Simulation summary

Task: estimate the DFT (r2SCAN) result for Al5CoFe in Cm.
Answer: volume per atom 14.2 Å³ per atom

Task: estimate the DFT (r2SCAN) result for 1T-manganese diselenide in P-3m1.
Answer: volume per atom 22.2 Å³ per atom
Experiment gives MnSe2 (Pa-3) a volume of 22.02 Å³/atom (diffraction).

Task: estimate the DFT (r2SCAN) result for CsF6NiZn in Imma.
Answer: volume per atom 14.8 Å³ per atom

Task: estimate the DFT (r2SCAN) result for MoNb2Os in Fm-3m.
Answer: volume per atom 16.3 Å³ per atom